Calculated properties

[r2SCAN] monoclinic Ni4PtAl (C2/m, #12): bare plasma frequency ωpl = 4.12 eV, root-mean-square Fermi velocity = 2.91 ×10⁵ m/s, λ × ρ0 = 11.5 ×10⁻¹⁶ Ω m², smallest principal plasma frequency = 3.69 eV, largest principal plasma frequency = 4.60 eV, resistivity–mean free path product along the best axis = 10.6 ×10⁻¹⁶ Ω m²
[r2SCAN] orthorhombic LaMoFe11 (Imm2, #44): bare plasma frequency ωpl = 2.06 eV, root-mean-square Fermi velocity = 1.87 ×10⁵ m/s, λ × ρ0 = 24.3 ×10⁻¹⁶ Ω m², smallest principal plasma frequency = 1.83 eV, largest principal plasma frequency = 2.29 eV, resistivity–mean free path product along the best axis = 20.5 ×10⁻¹⁶ Ω m²
[r2SCAN] orthorhombic Ti5Ir6Cu (Immm, #71): bare plasma frequency ωpl = 3.96 eV, root-mean-square Fermi velocity = 4.00 ×10⁵ m/s, λ × ρ0 = 14.0 ×10⁻¹⁶ Ω m², smallest principal plasma frequency = 2.09 eV, largest principal plasma frequency = 6.17 eV, resistivity–mean free path product along the best axis = 5.68 ×10⁻¹⁶ Ω m²
[r2SCAN] orthorhombic Y3Rh4Ge4 (Immm, #71): bare plasma frequency ωpl = 3.16 eV, root-mean-square Fermi velocity = 4.02 ×10⁵ m/s, λ × ρ0 = 20.6 ×10⁻¹⁶ Ω m², smallest principal plasma frequency = 2.21 eV, largest principal plasma frequency = 3.69 eV, resistivity–mean free path product along the best axis = 14.9 ×10⁻¹⁶ Ω m²
[r2SCAN+rVV10] monoclinic Cs2Ce3S6 (C2/m, #12): bare plasma frequency ωpl = 0.25 eV, root-mean-square Fermi velocity = 0.20 ×10⁵ m/s, λ × ρ0 = 183 ×10⁻¹⁶ Ω m², smallest principal plasma frequency = 0.02 eV, largest principal plasma frequency = 0.30 eV, resistivity–mean free path product along the best axis = 122 ×10⁻¹⁶ Ω m²
[r2SCAN] tetragonal SrAuIn5 (P4/mmm, #123): bare plasma frequency ωpl = 5.60 eV, root-mean-square Fermi velocity = 8.57 ×10⁵ m/s, λ × ρ0 = 14.6 ×10⁻¹⁶ Ω m², smallest principal plasma frequency = 5.07 eV, largest principal plasma frequency = 5.85 eV, resistivity–mean free path product along the best axis = 13.8 ×10⁻¹⁶ Ω m²
[r2SCAN] trigonal CoNi (P-3m1, #164): bare plasma frequency ωpl = 6.92 eV, root-mean-square Fermi velocity = 5.21 ×10⁵ m/s, λ × ρ0 = 6.79 ×10⁻¹⁶ Ω m², smallest principal plasma frequency = 6.38 eV, largest principal plasma frequency = 7.17 eV, resistivity–mean free path product along the best axis = 5.77 ×10⁻¹⁶ Ω m²
[r2SCAN+rVV10] La3As2O (Pnma): bare plasma frequency ωpl = 1.98 eV, root-mean-square Fermi velocity = 2.65 ×10⁵ m/s, λ × ρ0 = 35.6 ×10⁻¹⁶ Ω m², smallest principal plasma frequency = 1.05 eV, largest principal plasma frequency = 2.90 eV, resistivity–mean free path product along the best axis = 17.6 ×10⁻¹⁶ Ω m²
[r2SCAN] tetragonal Rb5Au2Te (I4/mcm, #140): bare plasma frequency ωpl = 1.41 eV, root-mean-square Fermi velocity = 2.38 ×10⁵ m/s, λ × ρ0 = 66.5 ×10⁻¹⁶ Ω m², smallest principal plasma frequency = 1.23 eV, largest principal plasma frequency = 1.50 eV, resistivity–mean free path product along the best axis = 54.4 ×10⁻¹⁶ Ω m²
[r2SCAN] cubic MgPdPtZn (F-43m, #216): bare plasma frequency ωpl = 6.92 eV, root-mean-square Fermi velocity = 8.86 ×10⁵ m/s, λ × ρ0 = 9.81 ×10⁻¹⁶ Ω m²
[r2SCAN] half-Heusler MgCuSb: bare plasma frequency ωpl = 2.27 eV, root-mean-square Fermi velocity = 6.05 ×10⁵ m/s, λ × ρ0 = 59.5 ×10⁻¹⁶ Ω m²
[r2SCAN] rhombohedral La2PdAl (R3m, #160): bare plasma frequency ωpl = 3.73 eV, root-mean-square Fermi velocity = 3.82 ×10⁵ m/s, λ × ρ0 = 14.1 ×10⁻¹⁶ Ω m², smallest principal plasma frequency = 3.36 eV, largest principal plasma frequency = 4.38 eV, resistivity–mean free path product along the best axis = 10.9 ×10⁻¹⁶ Ω m²
[r2SCAN] orthorhombic HfTa2N4 (Cmcm, #63): bare plasma frequency ωpl = 3.46 eV, root-mean-square Fermi velocity = 3.87 ×10⁵ m/s, λ × ρ0 = 17.7 ×10⁻¹⁶ Ω m², smallest principal plasma frequency = 2.64 eV, largest principal plasma frequency = 4.29 eV, resistivity–mean free path product along the best axis = 13.5 ×10⁻¹⁶ Ω m²
[r2SCAN] tetragonal TiVNi (P4/nmm, #129): bare plasma frequency ωpl = 3.40 eV, root-mean-square Fermi velocity = 2.64 ×10⁵ m/s, λ × ρ0 = 12.3 ×10⁻¹⁶ Ω m², smallest principal plasma frequency = 3.07 eV, largest principal plasma frequency = 3.56 eV, resistivity–mean free path product along the best axis = 10.9 ×10⁻¹⁶ Ω m²
[r2SCAN] tetragonal Zr4CuSi (P4/mcc, #124): bare plasma frequency ωpl = 2.96 eV, root-mean-square Fermi velocity = 2.51 ×10⁵ m/s, λ × ρ0 = 15.9 ×10⁻¹⁶ Ω m², smallest principal plasma frequency = 2.67 eV, largest principal plasma frequency = 3.46 eV, resistivity–mean free path product along the best axis = 12.3 ×10⁻¹⁶ Ω m²
[r2SCAN] tetragonal TaFePd6 (P4/mmm, #123): bare plasma frequency ωpl = 2.09 eV, root-mean-square Fermi velocity = 2.58 ×10⁵ m/s, λ × ρ0 = 34.4 ×10⁻¹⁶ Ω m², smallest principal plasma frequency = 1.96 eV, largest principal plasma frequency = 2.32 eV, resistivity–mean free path product along the best axis = 29.2 ×10⁻¹⁶ Ω m²
[r2SCAN] tetragonal Y5Ni2Te (I4/mcm, #140): bare plasma frequency ωpl = 2.05 eV, root-mean-square Fermi velocity = 2.35 ×10⁵ m/s, λ × ρ0 = 29.1 ×10⁻¹⁶ Ω m²
[r2SCAN] Pd2ZnAl8 (C2/m): bare plasma frequency ωpl = 5.07 eV, root-mean-square Fermi velocity = 8.87 ×10⁵ m/s, λ × ρ0 = 18.1 ×10⁻¹⁶ Ω m², smallest principal plasma frequency = 4.55 eV, largest principal plasma frequency = 5.73 eV, resistivity–mean free path product along the best axis = 14.3 ×10⁻¹⁶ Ω m²
[r2SCAN] tetragonal ZrTi2AuO (P4/mmm, #123): bare plasma frequency ωpl = 2.00 eV, root-mean-square Fermi velocity = 2.44 ×10⁵ m/s, λ × ρ0 = 32.2 ×10⁻¹⁶ Ω m², smallest principal plasma frequency = 1.88 eV, largest principal plasma frequency = 2.22 eV, resistivity–mean free path product along the best axis = 28.4 ×10⁻¹⁶ Ω m²
[r2SCAN+rVV10] tetragonal BaAuTe2 (I-42d, #122): bare plasma frequency ωpl = 1.21 eV, root-mean-square Fermi velocity = 3.09 ×10⁵ m/s, λ × ρ0 = 121 ×10⁻¹⁶ Ω m², smallest principal plasma frequency = 0.51 eV, largest principal plasma frequency = 1.44 eV, resistivity–mean free path product along the best axis = 89.3 ×10⁻¹⁶ Ω m²
[r2SCAN] BaPdSn2 (Cmcm): bare plasma frequency ωpl = 4.23 eV, root-mean-square Fermi velocity = 6.14 ×10⁵ m/s, λ × ρ0 = 17.7 ×10⁻¹⁶ Ω m², smallest principal plasma frequency = 2.91 eV, largest principal plasma frequency = 5.05 eV, resistivity–mean free path product along the best axis = 12.4 ×10⁻¹⁶ Ω m²
[r2SCAN] tetragonal EuNi2P2 (I4/mmm, #139): bare plasma frequency ωpl = 3.47 eV, root-mean-square Fermi velocity = 3.33 ×10⁵ m/s, λ × ρ0 = 14.2 ×10⁻¹⁶ Ω m², smallest principal plasma frequency = 3.11 eV, largest principal plasma frequency = 3.64 eV, resistivity–mean free path product along the best axis = 13.3 ×10⁻¹⁶ Ω m² [lab value: plasma energy 3.9 eV (single crystal, infrared reflectivity)]
[r2SCAN] orthorhombic TiTaCr (Imma, #74): bare plasma frequency ωpl = 3.45 eV, root-mean-square Fermi velocity = 2.46 ×10⁵ m/s, λ × ρ0 = 11.6 ×10⁻¹⁶ Ω m², smallest principal plasma frequency = 2.76 eV, largest principal plasma frequency = 3.90 eV, resistivity–mean free path product along the best axis = 9.23 ×10⁻¹⁶ Ω m²
[r2SCAN] monoclinic Zr8Fe2Pd (C2/m, #12): bare plasma frequency ωpl = 1.96 eV, root-mean-square Fermi velocity = 1.93 ×10⁵ m/s, λ × ρ0 = 27.7 ×10⁻¹⁶ Ω m², smallest principal plasma frequency = 1.58 eV, largest principal plasma frequency = 2.31 eV, resistivity–mean free path product along the best axis = 21.8 ×10⁻¹⁶ Ω m²